With SevenNet-l3i5+D3(BJ) (machine-learned potential), we obtain for Na2ZnHfO4 (C2/m) (+2.4% shear strain between [010] and [100]) a strain-induced change in total energy of 0.994 meV atom⁻¹ and a shearing stress of 1.151 GPa.

Calculations on bismuth antimonide (P4/mmm, tetragonal) (Pm before optimization) with DFT-PBEsol yield a D(E) averaged from about 0.2 eV below to about 0.2 eV above EF of 0.562 states/eV per atom and a relative energy E_rel (reference: P4/mmm structure) of 0.00 meV atom⁻¹.

Calculations on perovskite potassium trifluoronickelate (biaxially strained by +1.5% in the (001) plane, cell otherwise fixed) with DFT-PBE (remark: not the ground state) yield a lowest zone-center optical phonon frequency (negative if imaginary) of 116.0 cm^-1.

Calculations on a sheet of V2S3Se (+2% biaxial strain in its plane) with HSEsol (remark: doubtful: the run may have ended in a false, metastable or unconverged electronic or spin state) yield a calculated band-gap energy of 0.65 eV.

With SCAN, we obtain for Ru3LiSi2 (P6/mmm, hexagonal) a D(E) averaged from about 0.2 eV below to about 0.2 eV above EF of 0.734 states/eV per atom, a DOS spin polarization near EF of -14.06 % and a largest local spin magnetic moment μ_spin of 0.738 Bohr magnetons.

With DFT-PBEsol, we obtain for InSc2YN4 (I4/mmm, tetragonal) a bulk elastic modulus of 190 GPa.

Calculations on ordered Ga0.5Al0.5P (P3m1, trigonal) (-0.8% uniaxial deformation along [0001]) with PET-MAD-S 1.6 (machine-learned potential) yield an average volume per atom of 20.3 Å³ per atom.

With r²SCAN+rVV10, we obtain for Nb2Hf3O10 (I4/mmm, tetragonal) (-1.2% (001) biaxial strain) (remark: doubtful: the average over energy may be far from the value at the Fermi level itself, and can even change the other way) a D(E) averaged from about 0.4 eV below to about 0.4 eV above EF of 0.545 states/eV per atom.

Calculations on cubic SrTiO3 (Pm-3m) (+4.5% biaxial strain in the (001) plane) with DFT-PBE yield an average volume per atom of 13.1 Å³ per atom. When unstrained SrTiO3 (Pm-3m) is measured, the volume is 11.91 Å³/atom (diffraction).

With PW91, we obtain for hafnium mononitride (P-6m2, hexagonal) a D(E) averaged from about 0.2 eV below to about 0.2 eV above EF of 0.787 states/eV per atom and a mean magnitude of the group velocity on the Fermi surface of 3.351 10⁵ m/s.

With PBE+D3(BJ), we obtain for ScSbSeTe2 (R3m, rhombohedral) a volumetric mass density of 5.998 g/cc, an avg. NN distance rNN of 2.858 Å, an a-axis length of 4.056 Å, a c-axis length of 29.20 Å and a mean distance d_avg of the 6 nearest atoms from the Sc site of 2.827 Å.

Calculations on Hf2SeSH4 (P4/mmm, tetragonal) with PET-MAD-S 1.6 (machine-learned potential) yield an E_form of -0.40 eV/atom.

With r²SCAN+D4, we obtain for rock-salt AgCl (Fm-3m) (+1.5% uniaxial strain along [001]) a lowest zone-center optical phonon frequency (negative if imaginary) of 103.0 cm^-1 and a ⟨ε∞⟩ of 4.558. As measured, unstrained AgCl (NaCl type, Fm-3m) has an electronic permittivity of 4.01.

With DFT (LDA), we obtain for GaScMgO4 (R3m, rhombohedral) (uniaxial strain ∥ [0001]: +4.5%, transverse dimensions constant) a calculated band-gap energy of 2.94 eV.

With PET-OMat-S (machine-learned potential), we obtain for ZrN (P63/mmc) an isotropic shear modulus μ (Hill approximation) of 138.9 GPa, a Young's modulus (Voigt–Reuss–Hill average) of 346.9 GPa, an elastic constant C11 of 439.8 GPa, an elastic constant C12 of 135.6 GPa, an elastic constant C13 of 113.7 GPa and an elastic constant C33 of 468.1 GPa. Experiment gives ZrN (fcc, Fm-3m) a Young's modulus of 510 GPa. Experiment gives ZrN (rock salt, Fm-3m) a shear modulus of 153 GPa (average shear modulus).

Calculations on strontium hydride fluoride (F-43m, cubic) (-0.75% (001) biaxial strain) with DFT-PBEsol yield a lowest zone-center optical phonon frequency (negative if imaginary) of 226.8 cm^-1 and a ⟨ε∞⟩ of 2.835.

With SCAN, we obtain for ordered Sn0.5Si0.5O2 (F-43m, cubic) (remark: doubtful) a reciprocal of the direction-averaged inverse hole effective mass of 2.529 m_e.

With MACE-MPA-0 (machine-learned potential), we obtain for CSi2N4 (P21/m, monoclinic) (+1% uniaxial deformation along [010]) a lowest zone-center optical phonon frequency (negative if imaginary) of -350.6 cm^-1.

Calculations on HfGeZr2O8 (I-42m, tetragonal) with DFT-PBE yield an E_form of -3.03 eV/atom.

With DFT-PBEsol, we obtain for Cu2TiHfGe2 (I4mm, tetragonal) an average volume per atom of 15.0 Å³ per atom.

Calculations on VTi2GeSi5 (I4mm) (on the lattice of VW2GeSi5) with DFT-PBEsol yield a calculated band-gap energy of 0.00 eV.

Calculations on marcasite-type ruthenium diarsenide (Pnnm, orthorhombic) (P = 4 GPa) with MACE-MPA-0 (machine-learned potential) yield an average volume per atom of 16.7 Å³ per atom. Experimentally, RuAs2 (Pnnm) at ambient pressure has a volume of 16.61 Å³/atom (diffraction).

Calculations on V4FeCuO12 (P-1, triclinic) (+1% uniaxial deformation along [100]) with DFT (LDA) yield an a-axis length of 5.077 Å, a lattice parameter b of 6.649 Å, a c-axis length of 7.010 Å, a volumetric mass density of 3.940 g/cc, an avg. NN distance rNN of 1.720 Å and a shortest O–X distance (X in the first shell) of 1.638 Å.

With DFT-PBEsol, we obtain for SnSi4C5 (P3m1) (+1.5% biaxial strain in the (0001) plane) an average volume per atom of 11.7 Å³ per atom.

With DFT-PBE, we obtain for In2CuLiSe4 (I-4, tetragonal) (-3.6% (001) biaxial strain) an a-axis length of 5.715 Å, a c-axis length of 12.39 Å, a volumetric mass density of 5.054 g/cc, an avg. NN distance rNN of 2.487 Å, a shortest Se–X distance (X in the first shell) of 2.425 Å and a longest Se–neighbour distance in the first coordination sphere of 2.634 Å.

With DFT-PBE, we obtain for rhombohedral lanthanum orthoferrite (R-3c, rhombohedral) (-1.5% (0001) biaxial strain) an average electron effective mass of 1.38 m_e.

With revPBE, we obtain for FeBi2ScO6 (R3, rhombohedral) (+6.75% shear, axes [11-20] and [0001]) (remark: not the ground state) a calculated band-gap energy of 0.85 eV.

Calculations on ordered Ta0.5Nb0.5Si (R-3m, rhombohedral) with MACE-MPA-0 (machine-learned potential) yield a bulk elastic modulus of 115 GPa.

With DFT-PBEsol, we obtain for Sn8CuAu (C222, orthorhombic) (+1.5% shear, axes [100] and [001]) a strain-induced change in total energy of 0.628 meV atom⁻¹ and a shearing stress of 0.602 GPa.

Calculations on CdSnO2 (Cm, monoclinic) with DFT (LDA) (remark: doubtful: it includes the strain energy of another functional's geometry) yield an E_form of -1.22 eV/atom.

Calculations on TiGeO4 (Cmmm, orthorhombic) (P = 2.5 GPa) with DFT-PBEsol yield an average volume per atom of 9.8 Å³ per atom.

With DFT-r2SCAN, we obtain for trichromium silicide (Pm-3n, cubic) a D(E) averaged from about 0.2 eV below to about 0.2 eV above EF of 0.652 states/eV per atom.